Simulation summary

| formula | symmetry | theory | remark | result | lab value |
|---|---|---|---|---|---|
| BaSi2 (barium disilicide) | P6/mmm | DFT-PBEsol | - | volume per atom 24.1 Å3/atom | volume = 26.87 Å³/atom (diffraction) |
| Sc2ZrNi4Si4 | Immm | AM05 | doubtful: it includes the strain energy of another functional's geometry | E_f -0.94 eV/atom | - |